Computed values

DFT-r2SCAN gives eta2-AlCu (under biaxial strain of +0.75% in the (001) plane) a density of states within about 0.2 eV of the Fermi level of 0.197 states/eV per atom, an energy relative to the unstrained cell of 1.061 meV/atom and a mean in-plane stress, positive in tension of 1.787 GPa.
DFT-PBEsol predicts that BeZn5S4Te2 (R3) has a hole mass (harmonic mean over directions) of 0.376 m_e and a median energy of the optical transitions of 5.322 eV.
DFT (LDA) predicts that Heusler MnCo2Si (Fm-3m) (+1% biaxial strain in the (111) plane) (remark: doubtful: the smearing may have much effect on the result) has a net moment of 1.25 μB per atom. Measurements on unstrained MnCo2Si (Fm-3m) find a saturation moment per atom of 1.235 μB (polycrystal, 4.2 K, magnetisation at 70 kOe).
DFT (LDA) predicts that C₂N₂Se₃ (Pnma) has a hole mass (harmonic mean over directions) of 0.879 m_e.
DFT-PBEsol predicts that WCo₃Si₅ (I4̄m2) has an energy of formation of -0.47 eV per atom.
DFT (LDA) predicts that CdBH₅ (C2/c) (under biaxial strain of -1.5% in the (001) plane) has a calculated band gap of 1.99 eV.
rVV10 gives C₃₀H₂₀ (P1̄) a calculated smallest direct gap of 1.447 eV.
DFT-r2SCAN predicts that ordered Hg₀.₄Cd₀.₆Se₀.₆Te₀.₄ (Cm) has a volume of 31.6 Å³ per atom.
DFT-PBEsol predicts that half-Heusler ZrPtPb has a lowest optical phonon at the zone centre (negative if imaginary) of 142.8 cm⁻¹, a mean electronic relative permittivity of 19.69, a long-wavelength refractive index (mean over directions) of 4.437 and a birefringence (extraordinary less ordinary index) of 0.000.
PET-OMat-S+D3(BJ) (machine-learned potential) predicts that C3H5N5 (P21/c) (at 4 GPa) has a volume of 7.5 Å³ per atom. Experimentally, C3H5N5 (P21/c) at ambient pressure has a volume of 9.01 Å³/atom (298 K, diffraction).
DFT (LDA) predicts that CoNi₃ (I4/mmm) has a net moment of 0.85 μB per atom. Experimentally, Co0.25Ni0.75 (alloy, fcc, Fm-3m) has a saturation moment per atom of 0.876 μB (298 K).
MACE-MPA-0 (machine-learned potential) gives LaScOSe₂ (P4/nmm) a shear modulus (Hill average) of 34.39 GPa, a Young's modulus (Hill average) of 89.22 GPa, an elastic constant C11 of 132.9 GPa, an elastic constant C12 of 53.38 GPa, an elastic constant C13 of 45.54 GPa and an elastic constant C33 of 109.1 GPa.
MACE-MPA-0 (machine-learned potential) gives MnRh₂TeO₈ (P2/m) (remark: doubtful) a shear modulus (Hill average) of 63.09 GPa, a Young's modulus (Hill average) of 165.6 GPa, a Poisson's ratio (Hill average) of 0.312, a longitudinal speed of sound in a polycrystal of 6.103 km/s, a transverse speed of sound in a polycrystal of 3.191 km/s and an elastic Debye temperature of 470.4 K.
DFT-HSE06 predicts that MnCoPd₂Cu₈ (I4mm) (at the lattice parameters of MnCoPd₂Ni₈) has a calculated band gap of 0.00 eV.
PBEsol+SOC predicts that Tm₃PbC (Pm3̄m) has a net moment of 0.82 μB per atom.
DFT-HSE06 gives MoPt2Cd (P4/mmm) (on the lattice of CrPt2Cd) a calculated band gap of 0.00 eV.
TPSS gives ordered Hf₀.₇₅Ti₀.₂₅TaSi (Amm2) a density of states within about 0.4 eV of the Fermi level of 0.504 states/eV per atom.
DFT-r2SCAN predicts that MnCr₆Ga₆ (Immm) has a density of 7.189 g/cm³, a mean distance to the nearest neighbour of 2.518 Å, a lattice constant a of 4.945 Å, a lattice constant b of 8.557 Å, a lattice constant c of 8.573 Å and a mean distance from the Cr site to its 10 nearest neighbours of 2.522 Å.
PBE0 predicts that Cd₅HgS₅Te (P3m1) (remark: doubtful: the result may owe much to the strain of another method's geometry) has a calculated smallest direct gap of 0.986 eV.
PBEsol+DMFT gives CrMn₂Fe (Fm3̄m) a calculated band gap of 0.00 eV.
r2SCAN+rVV10 gives FeC₄O₄ (Ibam) (+2% strain applied along the [100] axis) (remark: doubtful: two programs disagree under rev-vdW-DF2) a lattice constant b of 13.55 Å.
HISS gives Zr2PtS6 (C2/m) (at 6 GPa) a calculated smallest direct gap of 1.648 eV and a hole mass (harmonic mean over directions) of 0.431 m_e.
DFT-PBEsol predicts that V₄Al (Fmmm) has a density of states within about 0.2 eV of the Fermi level of 1.348 states/eV per atom.
MACE-MPA-0 (machine-learned potential) gives ordered Si₁.₅Sn₀.₅C (P3m1) (under biaxial strain of +0.75% in the (0001) plane) an energy relative to the unstrained cell of 0.978 meV/atom and a mean in-plane stress, positive in tension of 1.351 GPa.
DFT-HSE06 predicts that Hf3NiRh2 (P4/mmm) has a calculated band gap of 0.00 eV.
DFT-HSE06 predicts that CuAuAl₂Te₄ (I4̄) (under 2 GPa pressure) has a lattice constant a of 6.087 Å, a lattice constant c of 11.98 Å, a density of 6.169 g/cm³, a mean distance to the nearest neighbour of 2.598 Å and a mean distance from the Te site to its 4 nearest neighbours of 2.623 Å.
BLYP gives Sc₃GaAl₂N₆ (Cm) (ε = +1.6% along [001], all other strain components zero) a calculated band gap of 2.37 eV.
r2SCAN+rVV10 gives Ni₄BiSn₂Sb (I4/mmm) a density of states within about 0.2 eV of the Fermi level of 0.627 states/eV per atom.
DFT-PBEsol predicts that BaPtGe (P2₁3) has a density of states within about 0.4 eV of the Fermi level of 0.291 states/eV per atom.
DFT-HSE06 gives K₄CuAgSbBi (Cm) (ε = +1.5% along [001], all other strain components zero) a calculated band gap of 1.49 eV.
r2SCAN+D3(BJ) gives Ta₂GaSe₂ (R3̄m) (under biaxial strain of -1.5% in the (0001) plane) a calculated band gap of 0.00 eV.
DFT-PBEsol predicts that Ti₃Co₃Cu₄ (P3m1) has a density of states within about 0.2 eV of the Fermi level of 0.965 states/eV per atom, a spin polarisation near the Fermi level of -29.42 % and a largest spin moment on one atom of 1.620 μB.